First-principles data

crystal	space group	system	observed	theory	remark	result
monoclinic Ba2H6CoO6	P21/c, #14	(010)-plane biaxial strain: +3.6%	Ba2H6CoO6 (P21/c): a = 6.085 Å (298 K, diffraction, on the paper's own axes)	DFT-PBE	-	a 6.189 Å; cell length b 6.282 Å; cell parameter along the c axis 10.67 Å; D_calc 4.220 g cm⁻³; average nearest-neighbor distance ⟨dNN⟩ 1.274 Å; shortest Co–neighbor distance in the first coordination shell 2.039 Å
monoclinic ordered Bi2Se1.5Te1.5	Cm, #8	-	-	DFT (LDA)	-	atomic volume 29.7 Å³/atom
cubic CsMgF3	Pm-3m, #221	-	-	DFT-r2SCAN	-	Poisson's ratio (Hill) 0.255; polycrystalline longitudinal elastic wave velocity vl 5.233 km/s; aggregate shear-wave velocity VS 2.999 km/s; ΘD (elastic) 405.3 K
cubic NiAu4	Im-3m, #229	same cell size and shape as NiHg4	-	DFT-r2SCAN	doubtful	electronic DOS in a window of about ±0.2 eV centered on the Fermi energy 0.666 states/eV per atom
orthorhombic WTi3Si4	Pmm2, #25	-	-	DFT-PBEsol	-	atomic volume 14.5 Å³/atom
monoclinic InTaS2Se2	Pm, #6	(100)-plane biaxial strain: +1%	-	PBE+D3(BJ)	-	longest center-to-vertex distance in the Ta coordination polyhedron 2.691 Å; (100) out-of-plane strain -0.271 %
zinc-blende InAs	F-43m	+1.5% biaxial strain in the (110) plane	-	DFT-r2SCAN	-	wavenumber of the lowest-lying optical phonon at the Brillouin zone centre (negative if imaginary) 202.3 cm-1
orthorhombic HfNb3O8	Immm, #71	same cell size and shape as HfTi3O8	-	DFT-r2SCAN	-	electronic DOS in a window of about ±0.4 eV centered on the Fermi energy 0.504 states/eV per atom
monoclinic Ba2LaNbO6	C2/m, #12	(001)-plane biaxial strain: -1%	-	DFT-PBEsol	-	energy difference ΔE with respect to the unstrained lattice 1.842 meV per atom; mean in-plane stress (negative in compression) -1.746 GPa
cubic Co2ZnC	Fm-3m, #225	-	-	DFT-PBEsol	-	wavenumber of the lowest-lying optical phonon at the Brillouin zone centre (negative if imaginary) -323.7 cm-1
ilmenite-type KSbO3	-	-	-	DFT-PBEsol	-	calculated smallest valence-to-conduction band gap at the same k-point 3.014 eV
trigonal MgZn4CuO6	P3m1, #156	same cell size and shape as MgZn4CdO6	-	DFT-PBE	-	average nearest-neighbor distance ⟨dNN⟩ 2.026 Å; average distance from the Cu site to its 4 nearest neighbors 2.036 Å
trigonal MoNb3S4Se4	P3m1, #156	-	-	DFT-r2SCAN	-	calculated VBM–CBM gap 0.00 eV
trigonal ScTaP2	P-3m1, #164	-	-	PET-MAD-S 1.6 (machine-learned potential)	without LO-TO splitting	highest Γ-point phonon frequency 435 cm-1
tetragonal YOCl	-	(001)-plane biaxial strain: -1.5%	-	DFT-PBEsol	-	average electron effective mass 0.52 m_e
orthorhombic ordered Ta0.5Nb0.5N	Imm2, #44	-	-	MACE-MPA-0 (machine-learned potential)	-	atomic volume 10.9 Å³/atom
BiFeTa2O8	Cm	-1% uniaxial strain along [010]	-	DFT-PBEsol	-	longest center-to-vertex distance in the O coordination polyhedron 2.446 Å; mean lateral strain ε_lat 0.290 %
orthorhombic PdNiGe2	Pmc21, #26	-	-	DFT (LDA)	-	atomic volume 14.1 Å³/atom
tetragonal RbMoRuAs2	I-4m2, #119	[110] axis strained uniaxially by +1.6%	-	PET-OMAD-S (machine-learned potential)	-	atomic volume 22.7 Å³/atom
Ca2CuCo2O5	C2	-	-	PBE+U	-	atomic volume 12.0 Å³/atom
VOCl	-	two-dimensional (2D) nanosheet, isotropic in-plane strain of -1%	-	DFT-HSE06	doubtful: this k-mesh is coarse for a metal	electron affinity (EA) 4.70 eV
hexagonal ordered GaSe0.5S0.5	P-6m2, #187	[1-100] axis strained uniaxially by +1%	-	PET-OMAD-S+D3(BJ) (machine-learned potential)	-	energy difference ΔE with respect to the unstrained lattice 0.630 meV per atom; uniaxial stress (+ tensile, − compressive) 0.925 GPa
rhombohedral YNb	R-3m, #166	-	-	LAK	-	atomic volume 25.1 Å³/atom
trigonal HfTa2C2Si	P3m1, #156	-	-	DFT-PBE	-	a 3.234 Å; cell parameter along the c axis 9.060 Å; D_calc 11.99 g cm⁻³; average nearest-neighbor distance ⟨dNN⟩ 2.299 Å
beta-tin Ge	-	-	Ge (Fd-3m): volume = 22.63 Å³/atom (diffraction)	GFN1-xTB (tight binding)	-	atomic volume 19.2 Å³/atom
CuPt-ordered In2PAs	R3m	-	-	PET-MAD-S 1.6+D3(BJ) (machine-learned potential)	-	atomic volume 26.6 Å³/atom
WO3	Pm-3m	+0.8% biaxial strain in the (001) plane	-	PET-OMat-S (machine-learned potential)	-	energy difference ΔE with respect to the unstrained lattice 3.457 meV per atom; mean in-plane stress (negative in compression) 4.738 GPa
β-LiGaO2	-	-	band gap = 5.6 eV (orthorhombic)	revPBE	-	calculated VBM–CBM gap 3.54 eV
trigonal B6Al2P7As	P3m1, #156	-	-	PET-OMAD-S (machine-learned potential)	-	C44 65.72 GPa; Poisson's ratio (Hill) 0.253; estimated Vickers hardness (empirical correlation) 11.20 GPa; polycrystalline longitudinal elastic wave velocity vl 8.445 km/s; aggregate shear-wave velocity VS 4.855 km/s; ΘD (elastic) 673.4 K
trigonal ordered In0.75Ga0.25N	P3m1, #156	(0001)-plane biaxial strain: +0.5%	-	PET-OMat-S (machine-learned potential)	-	atomic volume 15.1 Å³/atom
face-centered cubic Ru	-	-	Ru (P63/mmc): bulk modulus = 320 GPa	DFT-r2SCAN	-	K0 333 GPa
alpha-V2O5	-	-	volume = 12.91 Å³/atom (diffraction)	PET-OMAD-S (machine-learned potential)	-	atomic volume 12.8 Å³/atom